Formula	Space group	Case	Theory	Calculated smallest direct gap [eV]	lab value
Pb4MgS5	R-3m, rhombohedral	in the Pb4CdS5 lattice	HSE06 hybrid DFT	1.086	-
KCuO	I4/mmm	-1.5% biaxial strain in the (001) plane	r2SCAN meta-GGA	1.776	-
Mg2HgO3	P4_2/mmc, tetragonal	-	r2SCANh	1.684	-
Cu2ZnSnS3Se	P1, triclinic	-1% [010] uniaxial strain	evGW@r2SCAN	0.622	-
Ba4PbTe5	I4/mmm, tetragonal	-	DD-RSH-CAM	2.070	-
BaSb2Al2O7	R32	-	HSE06 hybrid DFT	4.742	-
K2AcLaTe4	P2/m, monoclinic	-	SOGGA	1.567	-
CsRbLa2O4	P-6m2	-1.5% biaxial strain in the (0001) plane	TM	3.045	-
WO3	Pm-3m, cubic	(111) biaxial strain, ε = +2.4%	DFT (PBEsol)	1.436	unstrained WO3 (P21/c): smallest direct gap 3.5 eV (direct optical gap, photoelectrochemical)
HfSe2	P63mc	-	HSE06 hybrid DFT	2.226	HfSe2 (1T, P-3m1): smallest direct gap 2.02 eV (reflectivity)
hcp Ar	P6_3/mmc, hexagonal	8 GPa	evGW0@r2SCAN	14.05	Ar (Fm-3m) at ambient pressure: band gap 14.15 eV
BiSbOS2	Ima2, orthorhombic	-	DSH	1.846	-
AlP	P4_2/mnm, tetragonal	in the AlAs lattice	sX-LDA	2.170	unstrained AlP (zincblende, F-43m): smallest direct gap 3.62 eV (298 K)
Mg3Te2S	Cc	-	HSE06 hybrid DFT	3.166	-
ordered CdS0.2Se0.8	I-4m2, tetragonal	-	DFT-LDA	0.327	-
Ga5PAs4	I-4m2	-	r2SCANh	1.687	GaP0.2As0.8 (alloy, F-43m): band gap 1.67 eV (polycrystal, 1e+17 carriers per cm³, 300 K, direct, electroreflectance)
Ti2GeO6	P-31m, trigonal	in the Ti2SnO6 lattice	HSE06 hybrid DFT	3.210	-
Sr4Au2AsP	P2/m, monoclinic	-	HSE06 hybrid DFT	0.853	-
2H delafossite AgAlO2	-	+0.75% [1-100] uniaxial strain	HSE06 hybrid DFT	4.143	-
AlGaTe3	P2_1/m, monoclinic	-	DD-r2SCANH+SOC	1.480	-
ScInW2O8	P-3m1, trigonal	8 GPa	HSE06 hybrid DFT	3.263	-
KTlSeS	Ima2, orthorhombic	+1.5% [010] uniaxial strain	HSE06 hybrid DFT	2.124	-
SrV2O6	C2/m, monoclinic	-	HSE06 hybrid DFT	4.170	-
Sr2CAs2BrI	Cm, monoclinic	-	GW (G0W0@r2SCAN)	2.612	-